Benchmark for C5H3ClN2O2 (P1)

### Volume
| source | value | notes |
|---|---|---|
| HSE06+D3(BJ) | 11.72 Å³/atom | calculated |
| r2SCAN+D4 | 11.32 Å³/atom | calculated |
| vdW-DF3-opt1 | 10.85 Å³/atom | calculated |
| r2SCAN+rVV10 | 11.02 Å³/atom | calculated |
| optB88-vdW | 10.81 Å³/atom | calculated |
| rVV10 | 11.21 Å³/atom | calculated |
| LDA | 10.2 Å³/atom | calculated |
| r2SCAN+D3(BJ) | 11.24 Å³/atom | calculated |
| lab | 11.50 Å³/atom | 100 K, diffraction |